First-principles data

MgCu2SiTe3Se in Cm
functional: PET-OMat-S (machine-learned potential)
formation energy: -0.33 eV per atom

TiPtSi in F-43m
functional: r²SCAN
lowest optical phonon at the zone centre (negative if imaginary): 256.0 cm⁻¹
mean lattice thermal conductivity at 300 K: 28.91 W/(m K)
mean lattice thermal conductivity at 300 K with a single isotope of each element: 30.30 W/(m K)

RuPtCuAl3 in I4/mmm
functional: PBEsol
transverse speed of sound in a polycrystal: 3.229 km/s
elastic Debye temperature: 451.8 K

CrSb2 in I4/mcm
functional: LDA
density of states within about 0.4 eV of the Fermi level: 0.812 states/eV per atom
spin polarisation near the Fermi level: 22.21 %
largest spin moment on one atom: 2.244 μB
observed: CrSb2 (marcasite/loellingite type, Pnnm): ordered moment 1.94 μB (for Cr, 4 K, neutron diffraction)

Mg3N2 in R-3c, +1% uniaxial strain along [0001]
functional: PBEsol
lowest optical phonon at the zone centre (negative if imaginary): 221.3 cm⁻¹
mean lattice thermal conductivity at 300 K: 14.71 W/(m K)
lattice thermal conductivity across the c axis at 300 K: 14.21 W/(m K)
lattice thermal conductivity along the c axis at 300 K: 15.70 W/(m K)
mean lattice thermal conductivity at 300 K with a single isotope of each element: 15.35 W/(m K)

MgYAu4 in F-43m
functional: PET-OMat-S (machine-learned potential)
lowest optical phonon at the zone centre (negative if imaginary): -25.06 cm⁻¹

BaMg2Sb2 in P-3m1
functional: r²SCAN
volume: 32.6 Å³ per atom
observed: volume 31.92 Å³/atom (diffraction)

Zr3Co4Ge4 in Immm, -2.4% biaxial strain in the (001) plane
functional: HSE06
volume: 14.1 Å³ per atom

BiSbAs2 in R3m, -1% uniaxial strain along [1-100]
functional: r2SCAN+D3(BJ)
remark: without LO-TO splitting
highest zone-center phonon frequency: 221 cm⁻¹

HfTaC2 in P4/mmm
functional: vdW-DF-C09
density of states within about 0.2 eV of the Fermi level: 0.265 states/eV per atom
mean Fermi velocity: 8.031 10⁵ m/s

Sr2BiNbO6 in R-3
functional: PBEsol
mean electronic relative permittivity: 5.950
long-wavelength refractive index (mean over directions): 2.439
birefringence (extraordinary less ordinary index): -0.028
lowest optical phonon at the zone centre (negative if imaginary): 13.85 cm⁻¹

sinoite (Si2N2O), -1.6% biaxial strain in the (100) plane
functional: r2SCAN+D3(BJ)-ATM
volume: 11.5 Å³ per atom
observed: unstrained Si2N2O (Cmc21): volume 11.82 Å³/atom (diffraction)

Cs4SeS5 in Cm
functional: HSE06
calculated band gap: 2.28 eV

SrGe3Si in I4mm
functional: HISS
volume: 21.2 Å³ per atom

Ag3AsS4 in Pmn21
functional: r²SCAN
formation energy: -0.17 eV per atom

PbAl4Sb4S in R3m
functional: r²SCAN
remark: without LO-TO splitting
highest zone-center phonon frequency: 426 cm⁻¹